Simulation summary

AFQMC on cohesion (against r²SCAN) gives AgSbTeO₆ in No. 149 a correction by AFQMC to the cohesive energy of -0.04 eV per atom. r²SCAN predicts that LaPO in No. 11 has a shear modulus of 34 GPa and a Young's modulus of 89 GPa. r²SCAN+rVV10 predicts that strontium hexafluoroplumbate in No. 148 has a shear modulus of 26 GPa and a Young's modulus of 68 GPa. r²SCAN+U predicts that potassium tetrafluoromanganate(III) in No. 15 has a volume of 14 Å³/atom. Experiment gives KMnF4 (P21/c) a volume of 14.15 Å³/atom (293 K, diffraction). r²SCAN gives LuCu3Se3 in P-31m an energy of formation of -0.8 eV/atom. r²SCAN+rVV10 gives Li₅Ho₃C₇N₁₄ in No. 12 a shear modulus of 14 GPa and a Young's modulus of 39 GPa. r²SCAN predicts that In₄Sn₃O₁₂ (indium tin oxide) in No. 2 has a calculated band gap of 1.9 eV. When In4Sn3O12 (alloy, R-3) is measured, the optical gap is 3.8 eV (film, UV absorption edge). an optimally tuned hybrid (PBE-based, with a spin-orbit correction) gives layered perovskite strontium pyroniobate in No. 36 a calculated excess of the least direct gap over the band gap, by the optimally tuned hybrid of 0.20 eV. r²SCAN+rVV10 gives IrTaTe₄ (iridium tantalum telluride) in No. 12 a density of 9.07 g/cm³, an energy above competing phases of -33 meV/atom, a cohesive energy of 4.74 eV/atom and a states at Fermi level of 0.13 per eV per atom. r²SCAN predicts that MgZrNi intermetallic in No. 127 has a calculated band gap of 0.0 eV. r²SCAN gives SrYNiGe₃ (strontium yttrium nickel germanide) in No. 65 a net moment of 0.0 μB/atom. r²SCAN+U predicts that CoBaTeO₆ in No. 182 has a largest atomic moment of 0.96 μB, a magnetisation of 0.00 T and a lead of parallel spins over the best other order of -1 meV per magnetic atom. r²SCAN gives TaFe₃ intermetallic in No. 225 a density of 11.18 g/cm³, an energy above competing phases of 47 meV/atom, a cohesive energy of 5.50 eV/atom and a states at Fermi level of 0.58 per eV per atom. GGA-PBE gives LuPt₂Sb (lutetium platinum antimonide) in No. 194 a net moment of 0.0 μB/atom. r²SCAN gives Ba3PBr3 in Cmmm a net moment of 0.0 μB/atom. HSE06+D3 predicts that ZrCuIO₆ in No. 149 has a calculated band gap of 1.4 eV.